## TiHfAs2Br2 (space group Pm)
PBE+D3(BJ) results
E_form: -0.88 eV atom⁻¹

## alpha-GaPO4 (space group P3121)
DFT-PBEsol results
cell parameter a: 4.924 Å
unit-cell parameter c: 11.11 Å
ρ: 3.518 g cm⁻³
mean nearest-neighbour distance: 1.588 Å
average distance from P to its 4 nearest neighbors: 1.542 Å
expt.: a = 4.9, c = 11.05 Å (single crystal), density 3.54 g/cm³ (trigonal (quartz form), X-ray density)